[r2SCAN+DMFT at 600 K with a fixed double counting] Sc₃TiPd₄Sb₄ (P4̄3m), double counting: fixed, bands: r2scan, kelvin: 600: spectral weight on magnetic ions normalised to the total at the poorer edge of the DMFT energy gap, assigned 0 if there is no gap or a broad band sets it = 0.00 %
[HSE06 hybrid DFT] trirutile Ta₂VO₆: V/N = 12 Å³/atom; vs measured: volume 11.05 Å³/atom (diffraction)